Simulation summary

PuSi2 (P6/mmm) by r2SCAN (remark: not the ground state; doubtful: the cell isn't fully relaxed) -> ΔH_f -0.57 eV/atom
CdSe (cadmium(II) selenide) (P6_3/mmc, #194) by WC -> volume per atom 22.7 Å3/atom [experiment: CdSe (P63mc): volume 28.05 Å³/atom (diffraction)]
Al1 B2 Er1 O6 (R-3, #148) by PBEsol -> bulk modulus K 176 GPa
Ge1 Na1 Nb1 O6 Sr1 (F-43m, #216) by BEEF-vdW (remark: doubtful) -> direction-averaged hole mass m_h (harmonic mean) 1.439 mₑ
Ca2 Ga1 Ir1 O6 (C2/m, #12), +1.5% equibiaxial strain in (010), other strain components zero by r2SCAN -> average nearest-neighbor distance 2.059 Å, shortest Ir nearest-neighbour distance 1.983 Å, longest Ir–X distance (X = first-shell neighbor) 2.006 Å
Cr1 Fe5 Pd1 (R3m, #160) by r2SCAN (remark: doubtful) -> volume per atom 12.7 Å3/atom
Pd9AuSn2 (P4/mmm) by PET-OMat-S (machine-learned potential) -> bulk modulus K 147 GPa
Al3 Ni3 Ru2 Si2 (Amm2, #38) by r2SCAN -> density of states within about 0.2 eV of the Fermi energy 0.282 states/eV per atom